HSE06 run on fcc Ir (space group Fm-3m), Ta substituting for Ir, 1 in 27 finished: energy of substitution = -3.2 eV
PBEsol run on hexagonal HfRuGa(10-10) surface (space group P-62m), 6.1-Å-thick slab finished: surface energy per unit area = 2.6 J/m2
PBEsol run on SrTiO3 (space group R3m) finished: electron effective mass m* = 0.61 m0 [expt.: SrTiO3 (Pm-3m): electron mass 1.8 mₑ (roughly, a density-of-states mass, at light doping, below 9 K, from the electronic specific heat, on Nb-doped single crystals)]
PBEsol run on hexagonal SrHg3 (space group P63/mmc), barium atom occupying a strontium lattice site, on 1 of 6 sublattice sites finished: electronic density of states near the Fermi level (within about 0.4 eV) = 0.530 states/eV per atom
r2SCAN run on triclinic BaCdSeSO8 (space group P1) finished: mixing enthalpy with respect to R-3 BaCdS2O8 and R-3 BaCdSe2O8 = 3.056 meV atom⁻¹
r2SCAN run on RbLaS2 (space group R-3m), neutral S vacancy, 28-atom cell finished: average outward breathing displacement of the defect's nearest neighbours = 0.116 Å, largest displacement of a host atom = 0.116 Å
LDA run on tetragonal Sc2TiRh5B2 (space group P4/mbm) finished: electronic density of states near the Fermi level (within about 0.4 eV) = 0.316 states/eV per atom
PBEsol run on Mg2HgZnSe4 (space group I-4) finished: K0 = 52 GPa
LDA run on Mg2ZrTiO6 (space group P21/c) (remark: doubtful: it includes the strain energy of another functional's geometry) finished: ΔEf = -3.4 eV/atom
HSE06 run on SrAu4In (space group F-43m) (remark: doubtful: it includes the strain energy of another functional's geometry) finished: ΔEf = -0.4 eV/atom
LDA run on rocksalt vanadium nitride finished: electronic density of states near the Fermi level (within about 0.4 eV) = 0.890 states/eV per atom
OFR2 run on NdCo2As2 (space group I4/mmm) finished: calculated band gap Eg = 0.0 eV